Crystal  Symmetry  System  Method  Remark  Result  expt.
IrPt  P4/mmm  -  PBEsol  -  volume 14.5 Å³/atom  -
2H-copper gallium oxide  -  -  PBEsol  -  G_VRH 62.27 GPa; Hill-averaged Young's modulus 166.5 GPa; elastic constant C11 246.9 GPa; elastic constant C12 89.38 GPa; elastic constant C13 110.8 GPa  -
S₄SnTi  I4̄  -  PET-OMAD-S (machine-learned potential)  -  G_VRH 8.69 GPa; Hill-averaged Young's modulus 21.33 GPa; elastic constant C11 21.46 GPa; elastic constant C12 1.83 GPa; elastic constant C13 14.11 GPa; elastic constant C33 31.19 GPa  -
hcp cadmium  -  -  r2SCAN  doubtful: it relaxed to a cell whose proportions differ from the given one's by over 8%  volume 22.0 Å³/atom  volume 21.59 Å³/atom (diffraction)
Rb (rubidium)  Im3̄m  -  r2SCAN  -  bulk modulus K 3 GPa  bulk modulus 2.6 GPa (cubic, 298 K)
RuW₃  Pm3̄m  on the lattice of W3Ni  WC  -  near-Fermi-level density of states (DOS, window half-width ≈ 0.2 eV) 0.907 states/eV per atom; average Fermi velocity 6.332 10⁵ m/s  -
TaAs  P-6m2  -  PBEsol  doubtful  basal-plane resistivity due to electron-phonon scattering at 300 K 31.71 micro-ohm cm; phonon-limited resistivity along the c axis at 300 K 12.76 micro-ohm cm; e-ph coupling constant 0.061; electronic mean free path at T = 300 K 32.17 nm  TaAs (I41md): resistivity 35 μΩ cm (single crystal, 300 K)
cubic BAs  F-43m  +1.2% biaxial strain in the (110) plane  PBEsol  -  G_VRH 124.0 GPa; Hill-averaged Young's modulus 281.9 GPa; strain-induced change in total energy 4.208 meV/atom; mean in-plane stress (negative in compression) 4.123 GPa; Poisson's ratio (Hill) 0.137  unstrained BAs (cubic, F-43m): shear modulus 128 GPa, Young's modulus 388 GPa (single crystal), Poisson's ratio 0.22